Computed values

Pb₂SnNbO₆ (P4/mmm, #123)
functional: r2SCAN
calculated energy gap: 0.00 eV

SbPOCl₈ (Pnma, #62), under an applied pressure of 1.5 GPa
functional: HSE06+D3(BJ)
calculated energy gap: 3.37 eV

In₃Ga₄AlP₈ (Pm, #6)
functional: HSE06@PBE
calculated energy gap: 1.80 eV

RhBiS (P213), at 3 GPa
functional: r2SCAN
calculated energy gap: 0.61 eV

W₃Si₂ (P4/mbm, #127)
functional: HSE06
calculated energy gap: 0.00 eV

NaBiTi₂O₆ (R3, #146), ε_biax = +2.4% in the (0001) plane, all other strains zero
functional: r2SCAN
calculated energy gap: 3.09 eV
observed: unstrained Na0.5Bi0.5TiO3 (alloy, R3c): optical gap 3.03 eV (ceramic, direct-gap Tauc extrapolation, UV-visible Tauc plot)

Mo₂NbGe₂ (P4/mbm, #127)
functional: PBEsol
calculated energy gap: 0.00 eV

HgB₂C₈N₈ (P-3m1, #164)
functional: r2SCAN+D3(BJ)
calculated energy gap: 5.00 eV

C4H5BrN2O (P-1), at 2 GPa
functional: r2SCAN+D4
calculated energy gap: 3.86 eV

LaScH2I4 (C2/m)
functional: HSE06+D3(BJ)
calculated energy gap: 3.01 eV

CSe₂ (Pa-3, #205)
functional: TPSS
calculated energy gap: 0.00 eV

SbAs₅S₃Se₆ (Cm, #8), +1.5% [100] uniaxial strain
functional: LMBJ
calculated energy gap: 0.90 eV

SrTa₂O₆ (P4/mmm, #123), biaxially strained by -1% in the (001) plane
functional: HSE06
calculated energy gap: 3.59 eV
observed: unstrained SrTa2O6 (Pnma): band gap 4.4 eV (powder, diffuse-reflection absorption spectroscopy)

ordered Zr₀.₅Ti₀.₅S₃ (P-1, #2)
functional: LDA
calculated energy gap: 0.58 eV

FeNi₂Ga (P4/mmm, #123), under an applied pressure of 7.5 GPa
functional: rVV10
calculated energy gap: 0.00 eV

HfTiIn4Al6 (I-42m)
functional: r2SCAN
calculated energy gap: 0.00 eV